First-principles data

## rhombohedral ordered ZnSe0.5Te0.5 (No. 160), R3m ordered phase, 12% dissimilar pairs
PET-OMat-S (machine-learned potential) results
average volume per atom: 26.5 Å3/atom

## Si (C2/m), +3.6% biaxial strain in the (010) plane
Stillinger-Weber (force field) results
average volume per atom: 22.1 Å3/atom
expt.: unstrained Si (Fd-3m): volume 20.02 Å³/atom (298 K, diffraction)

## tetragonal Sc2GeTe4 (No. 119)
PET-OMAD-S (machine-learned potential) results
average volume per atom: 28.0 Å3/atom

## cubic Pd2CuSn (No. 225)
LDA results
average volume per atom: 14.7 Å3/atom

## monoclinic MoPt3S8 (No. 12)
r²SCAN+rVV10 results
remark: not the ground state
average volume per atom: 19.0 Å3/atom

## AlB2-type hafnium diboride
PBEsol results
average volume per atom: 9.7 Å3/atom
expt.: volume 9.90 Å³/atom (diffraction)

## tetragonal CsCd4N2As (No. 123)
WC results
average volume per atom: 21.8 Å3/atom

## orthorhombic Zr2NiSi2 (No. 71)
PBEsol results
average volume per atom: 15.6 Å3/atom

## monoclinic ZrPt3Ge2Si2 (No. 6)
HSE06 results
average volume per atom: 16.6 Å3/atom

## monoclinic BaMg2Si2O7 (No. 15)
PBEsol results
average volume per atom: 13.1 Å3/atom
expt.: volume 13.19 Å³/atom (diffraction)

## W3MoSi2 (Fmm2), +1% uniaxial strain along [100]
r2SCAN results
average volume per atom: 14.5 Å3/atom

## rhombohedral HfTaV2O6 (No. 146), under an applied pressure of 15 GPa
PBEsol results
average volume per atom: 10.2 Å3/atom

## K2LiP (Cmcm)
HSE06 results
average volume per atom: 28.6 Å3/atom

## tetragonal YRuPO (No. 129), +0.5% equibiaxial strain in (001)
PBEsol results
average volume per atom: 15.2 Å3/atom

## trigonal Mg2Ga2S2Se3 (No. 164)
PBEsol+D3(BJ) results
average volume per atom: 21.1 Å3/atom

## AlGaV2O8 (Cm)
PBEsol results
average volume per atom: 10.9 Å3/atom

## trigonal K2MoF6 (No. 164)
MACE-MPA-0 (machine-learned potential) results
average volume per atom: 16.8 Å3/atom

## tetragonal Sr4CaZn (No. 123), -1.2% equibiaxial strain in (001)
AM05 results
average volume per atom: 38.4 Å3/atom

## orthorhombic Nb3B4 (No. 71), +1% equibiaxial strain in (100)
HSE12s results
average volume per atom: 10.4 Å3/atom
expt.: unstrained Nb3B4 (Immm): volume 10.97 Å³/atom (diffraction)

## tetragonal Ba2Cu2MnO2Se2 (No. 139)
r2SCAN results
average volume per atom: 18.8 Å3/atom

## monoclinic GeAsS3 (No. 12)
rev-vdW-DF2 results
average volume per atom: 22.9 Å3/atom

## rhombohedral Si7Ge2Sn5 (No. 160), under an applied pressure of 3 GPa
r2SCAN results
average volume per atom: 24.4 Å3/atom

## PdSi (Pm-3m)
rev-vdW-DF2 results
average volume per atom: 14.2 Å3/atom
expt.: PdSi (Pnma): volume 14.51 Å³/atom (diffraction)

## orthorhombic Rb2GeClBr3 (No. 71)
PET-OMAD-S (machine-learned potential) results
average volume per atom: 34.1 Å3/atom